Calculated properties

ZnSiO3 (zinc metasilicate) (space group Pnma)
functional: r2SCAN
volume: 8.3 Å^3/atom
experiment: ZnSiO3 (C2/c): volume = 11.05 Å³/atom (diffraction)

CrAuTe2(11-20) surface (space group R-3m), 7.9 Å film
functional: PBEsol
magnetization M: 0.76 Bohr magnetons per atom